Calculated properties

intermetallic V8Ir in R-3, NSP calculation
functional: r²SCAN
bulk modulus K: 220 GPa

barium copper zinc selenide (BaCu2ZnSe3) in P42/mmc
functional: r2SCAN+rVV10
magnetic moment per atom: 0.00 μ_B/atom

CaBeSiO4 in Cc
functional: r²SCAN
average volume per atom: 11.1 Å^3/atom

intermetallic ZrTaNi2Be2 in P-62m
functional: r²SCAN
density ρ: 8.56 g/cm³
decomposition energy ΔE_d (compound minus competing phases): 143 meV atom⁻¹
E_coh: 5.37 eV per atom
density of states at the Fermi energy: 0.71 per eV per atom

chromium titanium telluride (Cr3TiTe6) in P-31c
functional: r²SCAN
average volume per atom: 26.0 Å^3/atom

aluminum vanadium oxide (Al3VO6) in R-3
functional: r2SCAN+U
average volume per atom: 8.9 Å^3/atom

SrPbF6 in R-3
functional: r²SCAN
average volume per atom: 13.5 Å^3/atom
measured: SrPbF6 (P42/mmc): volume = 15.20 Å³/atom (diffraction)

FePS in P21/c
functional: HSE06
calculated VBM–CBM gap: 2.10 eV
measured: band gap = 0.25 eV (arsenopyrite type, ceramic, thermal gap, from resistivity above 500 K, resistivity vs temperature)

nickel manganese chromium oxide (NiMnCrO4) in Imma
functional: r2SCAN+U
density ρ: 5.18 g/cm³

intermetallic ScTaFe4 in F-43m
functional: r²SCAN
max. atomic moment: 2.45 μ_B
magnetization: 1.02 T
abs((N_↑ − N_↓)/(N_↑ + N_↓)) at E_F: 11 %
measured: ScTaFe4 (alloy, P63/mmc): ordered moment = 0.32 μB (for Fe, 1.5 K, neutron powder diffraction)

SnAs2O7 in P21/c
functional: r2SCANh
magnetic moment per atom: 0.00 μ_B/atom

Ta3NbSiTe4 in Pbam
functional: r2SCAN+rVV10
density ρ: 8.25 g/cm³
decomposition energy ΔE_d (compound minus competing phases): 0 meV atom⁻¹
E_coh: 5.79 eV per atom
density of states at the Fermi energy: 0.09 per eV per atom

vacancy-ordered double perovskite RuCs2Br6
functional: r2SCAN+rVV10
magnetic moment per atom: 0.00 μ_B/atom

K3LaSb2 in Ibam
functional: r2SCAN+rVV10
density ρ: 3.15 g/cm³
decomposition energy ΔE_d (compound minus competing phases): 69 meV atom⁻¹
E_coh: 2.90 eV per atom

sodium plutonium fluoride (NaPuF4) in P3
functional: r²SCAN
average volume per atom: 13.4 Å^3/atom

barium iron oxide (Ba3Fe2O5) in Immm
functional: r2SCAN+U
average volume per atom: 16.8 Å^3/atom

rubidium indium chromium fluoride (RbInCrF4) in Cm
functional: r2SCANh
max. atomic moment: 2.89 μ_B
magnetization: 0.00 T
energy by which FM order is favored over the best competing order: -35 meV per magnetic atom

β-tantalum oxynitride in P21/c
functional: an optimally tuned hybrid (PBE-based)
SR exact-exchange weight from optimal tuning: 15.5 %
Wannier function spread (tuning orbital): 1.88 Å²

CdMoBr6 in C2
functional: r2SCAN+rVV10
average volume per atom: 29.6 Å^3/atom

Hf3Ga2 in P4/mbm
functional: PBE
average volume per atom: 19.4 Å^3/atom

intermetallic TaVRu2 in P4/mmm
functional: PBE
density ρ: 12.07 g/cm³
decomposition energy ΔE_d (compound minus competing phases): 35 meV atom⁻¹
E_coh: 7.00 eV per atom
density of states at the Fermi energy: 1.45 per eV per atom

HgBO2 in C2/c
functional: r²SCAN
average volume per atom: 15.3 Å^3/atom

Cu2Cs10Te2Se5 in Cm
functional: PBE
formation enthalpy: -0.92 eV per atom

nickel manganese vanadium oxide (NiMn2VO6) in R-3
functional: r2SCAN+rVV10
average volume per atom: 9.7 Å^3/atom